Simulation summary

Al<sub>2</sub>BaSiTe<sub>6</sub> in P1 by r2SCAN+rVV10 -> theoretical E<sub>g</sub> 1.86 eV
Zn<sub>4</sub>CsAs<sub>3</sub> in P4/mmm by DFT-HSE06 -> theoretical E<sub>g</sub> 0.61 eV
Li2BeTiO4 in Pc by DFT-HSE06 -> theoretical E<sub>g</sub> 6.49 eV
FeCuRbF<sub>7</sub> in Pc by r2SCAN+U -> theoretical E<sub>g</sub> 1.30 eV
rhombohedral perovskite CsGeBr<sub>3</sub> by DD-r2SCANH with spin-orbit coupling -> theoretical E<sub>g</sub> 2.00 eV
tetragonal YC<sub>2</sub> by DFT-PBE -> theoretical E<sub>g</sub> 0.00 eV; vs lab value: band gap 0 eV (a metal, no gap)
Mo<sub>3</sub>Se<sub>4</sub>S<sub>2</sub> in Cmcm by DFT-HSE06 -> theoretical E<sub>g</sub> 1.56 eV
Ni<sub>2</sub>YB<sub>2</sub> in I4/mmm by DFT (LDA) -> theoretical E<sub>g</sub> 0.00 eV
BeLi<sub>2</sub>F<sub>4</sub> in Fd-3m by DD-r2SCANH -> theoretical E<sub>g</sub> 15.88 eV
BeNa<sub>2</sub>Si<sub>3</sub> in Pmma by DFT-HSE06 -> theoretical E<sub>g</sub> 0.00 eV
NiCo<sub>3</sub>Zr<sub>2</sub> in R-3m by DFT-r2SCAN -> theoretical E<sub>g</sub> 0.00 eV
B<sub>2</sub>As<sub>4</sub>O<sub>9</sub> in R3 by DFT-HSE06 -> theoretical E<sub>g</sub> 4.88 eV
Tl3Cr4F13 in I4/mmm by DFT-HSE06 -> theoretical E<sub>g</sub> 3.50 eV
Ir<sub>2</sub>ThSi<sub>2</sub> in P4/nmm by DFT-r2SCAN -> theoretical E<sub>g</sub> 0.00 eV; vs lab value: band gap 0 eV (a metal, no gap)
LuAuTe2 in P3m1, trigonal by DFT-HSE06 -> theoretical E<sub>g</sub> 1.38 eV
Li<sub>3</sub>C in Fm-3m, no spin by DFT-PBE -> theoretical E<sub>g</sub> 0.00 eV
Cs<sub>2</sub>TeAt<sub>4</sub>I<sub>2</sub> in I4/mmm by DFT-HSE06 -> theoretical E<sub>g</sub> 1.19 eV
Cs2KTl2F5 in P42/m by DFT-HSE06 -> theoretical E<sub>g</sub> 4.80 eV
tetragonal BiOCl by r2SCAN+D4 -> theoretical E<sub>g</sub> 3.01 eV; vs lab value: band gap 3.4 eV
Sr2ScGaO5 in Ima2 by DFT-HSE06 -> theoretical E<sub>g</sub> 4.50 eV
PdNa<sub>6</sub>I<sub>8</sub> in C2/m by r2SCAN+rVV10 -> theoretical E<sub>g</sub> 1.18 eV
BeMgN in R-3m by DFT-HSE06 -> theoretical E<sub>g</sub> 0.00 eV
Li4VO4F in P21 by DFT-HSE06 -> theoretical E<sub>g</sub> 5.87 eV
Ho2CuGe4O12 in P-1, triclinic by DFT-PBE (remark: 4f levels left out) -> theoretical E<sub>g</sub> 1.11 eV